Calculated properties

Ag3In3Sb2 [Pmm2], pressurized to 4 GPa; LAK; volume 24.2 Å³/atom
CoPd2Fe [P2/m]; EAM (force field); volume 13.2 Å³/atom
Sn2Sb2Se5 [Cm]; GGA-PBEsol; volume 27.4 Å³/atom
Cd5S4Te [R3m], +0.75% [0001] uniaxial strain; Stillinger-Weber (force field); volume 26.6 Å³/atom
Ba2RuSnO6 [P4/mmm]; LAK; volume 14.0 Å³/atom
HfSnO4 [Cmmm]; PET-OMat-S+D3(BJ) (machine-learned potential); volume 12.5 Å³/atom
rocksalt NbC, -2.4% isotropic strain within the (001) plane; PET-OMat-S (machine-learned potential); volume 11.0 Å³/atom; vs measured: unstrained NbC (Fm-3m): volume 11.16 Å³/atom (diffraction)
MgZnAl4O8 [F-43m]; rigid-ion Morse (force field); volume 9.4 Å³/atom
InGa3TeSe3 [P3m1], at 3 GPa; MACE-MPA-0+D3(BJ) (machine-learned potential); volume 24.8 Å³/atom
Gd2Mn3Sb4S12 [Cm]; PBE+U; volume 21.9 Å³/atom; vs measured: Gd2Mn3Sb4S12 (C2/m): volume 22.04 Å³/atom (293 K, diffraction)
GeSi2 [P3m1]; BLYP; volume 23.0 Å³/atom
Hf6C5 [C2/m]; DFT-LDA; volume 13.1 Å³/atom